Computed values

RbRu2Ge2 (space group Fddd), (010) surface, 5.3 Å film; optB88-vdW; E_vac − E_F 2.73 eV
CuCo4AlSe8 (space group F-43m), As substituting for Se (next to 3 Co and 1 Cu), 12.5% As; PBE; length of lattice vector a 10.13 angstrom; mean distance between the dopant and its 4 nearest neighbours 2.383 angstrom; change in average atomic volume -0.489 %
zinc-blende InAs (space group F-43m), S substituting for As, 1 in 16; PBEsol; calculated occupied-unoccupied gap 0.000 eV
TaAsP (100) surface (space group C2/m), 8.0 Å film; r2SCAN; E_vac − E_F 5.01 eV
Zr₂TiSnO₈ (space group I4̄m2); PBE (remark: doubtful); orientationally averaged effective hole mass (harmonic average) 3.029 m₀
zinc telluride; MACE-MPA-0 (machine-learned potential); V/N 29.9 Å³/atom [measured: volume = 28.22 Å³/atom (diffraction)]
NiAs-type chromium antimonide (101̄0) surface (space group P6₃/mmc), 3.5 Å film; r2SCAN; DOS near E_F (about ±0.2 eV) 1.038 states/eV per atom; maximum local spin moment 3.596 μ_B
TiNbO₄ (100) surface (space group Cmmm), 9.9 Å film; LDA; E_vac − E_F 5.14 eV
In₅AsSb₄ (space group R3m), Te_Sb center (site 3 of 4), 8.33% Te; PBE; length of lattice vector a 4.657 angstrom; c lattice constant 56.80 angstrom; mean distance between the dopant and its 4 nearest neighbours 2.981 angstrom; change in average atomic volume 1.241 %
Al₃Ga₃P₂As₃Sb (space group Cm); r2SCAN; heat of formation -0.48 eV/atom
YGaIn4N6 (space group P-3m1); PET-OMAD-S+D3(BJ) (machine-learned potential); C44 91.83 GPa; ω_max(Γ) of the simulation cell 599.2 cm^-1; ν_H 0.293; aggregate compressional wave velocity V_P 6.087 km/s; shear sound speed (polycrystalline) 3.292 km/s; Debye temperature from elastic wave velocities 476.8 K
Y₂HfB₆ (space group R3̄m); rev-vdW-DF2; DOS near E_F (about ±0.4 eV) 0.267 states/eV per atom; energy relative to the composition-weighted average of YB₂ and HfB₂ in their P6/mmm forms 31.99 meV atom⁻¹
Ga₆AlInO₁₂ (space group P1); LDA; V/N 10.6 Å³/atom
ZrSiC₂ (space group P6₃mc), V_C⁰ center (3-fold site), 32-atom cell; HSE06; calculated occupied-unoccupied gap 0.000 eV
MnCoAlSi (space group F4̄3m); MACE-MPA-0 (machine-learned potential); V/N 11.2 Å³/atom
GST124 (space group R3m), Teᵢ⁰ center, 28-atom cell, from the pure elements; optB88-vdW; energy of formation 2.16 eV
Ti₂MnCo (space group Fm3̄m), Ti_Mn⁰ center, 32-atom cell, from the pure elements; PBEsol; energy of formation 1.57 eV
MgBe2PN (space group C2/m); PBEsol; density 2.707 g/cm³; nearest-neighbor distance averaged over all atoms 1.954 angstrom; length of lattice vector a 12.25 angstrom; length of lattice vector b 3.294 angstrom; c lattice constant 5.763 angstrom; interaxial angle β in the conventional cell 112.9 °
BeCdZn₂S₄ (space group P3m1), Zn_Cd⁰ center, 32-atom cell, from the pure elements; SevenNet-l3i5 (machine-learned potential); energy of formation -0.57 eV
Al₂Ni (space group C2/c); PBE; average distance from Al to its 12 nearest neighbors 2.679 angstrom; average distance from Ni to its 12 nearest neighbors 2.673 angstrom
ZrPtS₂Se₂, 2D sheet; PBE (remark: doubtful); electron affinity χ 4.90 eV
Y₂TaNbO₈ (space group C2), Nbᵢ⁰ center, 24-atom cell; HSE06@PBE; calculated maximum gap around the Fermi energy 3.084 eV; calculated occupied-unoccupied gap 1.129 eV; total spin magnetic moment of the cell 0.999 μ_B; maximum local spin moment 0.285 μ_B
Y₂ScGaN₄ (space group Cm); MACE-MPA-0 (machine-learned potential); heat of formation -1.27 eV/atom
MnFeGaAs (001) surface (space group P2₁), 14.0 Å film; LDA; DOS near E_F (about ±0.2 eV) 0.884 states/eV per atom; degree of spin polarisation around E_F -25.57 %; maximum local spin moment 2.541 μ_B
HfGa2-type TiAl₂ (001) surface, 6.1 Å film; r2SCAN+rVV10; E_vac − E_F 4.35 eV
AlBN2 (space group P3m1), (11-20) surface, 7.1 Å film; PBEsol; calculated E_gap 2.10 eV
ZnGeBr₆ (space group R3), 2D sheet, 2 layers; HSE06@PBE; electron affinity χ 5.32 eV
TiVO₄ (010) surface (space group Cmmm), 13.0 Å film; RPBE; E_vac − E_F 5.18 eV
HfTa₂Si₉C₁₂ (space group P31m); PBE; density 5.599 g/cm³; nearest-neighbor distance averaged over all atoms 1.930 angstrom; length of lattice vector a 5.478 angstrom; c lattice constant 10.69 angstrom; average distance from Ta to its 4 nearest neighbors 2.071 angstrom; average distance from Hf to its 4 nearest neighbors 2.151 angstrom
STO (space group Cm), vanadium on the Ti site, under +0.75% of biaxial strain in the (11-20) plane, 16.7% V; PBE+U; total spin magnetic moment of the cell 1 μ_B; maximum local spin moment 0.959 μ_B
Cu₃Se₂ (space group Cmm2), P_Se center (8-fold site), 1 in 12; PET-OMAD-S (machine-learned potential); energy of substitution 0.25 eV
Si₃Ge₉N₁₆ (space group P1); HSE06@PBE; calculated maximum gap around the Fermi energy 4.113 eV; calculated occupied-unoccupied gap 4.113 eV